{"compound": "Ta4Ru2C3N3", "space_group": "#189", "method": "SevenNet-l3i5 (machine-learned potential)", "volume [Å³/atom]": 11.0}
{"compound": "hcp Al", "space_group": "#194", "system": "hexagonal close-packed starting structure", "method": "DFT-PBE", "volume [Å³/atom]": 16.5, "measured": "Al (Fm-3m): volume = 16.41 Å³/atom (diffraction)"}
{"compound": "HfTi7Si8", "space_group": "#6", "method": "MACE-MPA-0 (machine-learned potential)", "volume [Å³/atom]": 15.1}
{"compound": "RuNiSi2", "space_group": "#4", "system": "-1.2% equibiaxial strain in (001)", "method": "DFT-PBEsol", "volume [Å³/atom]": 11.8}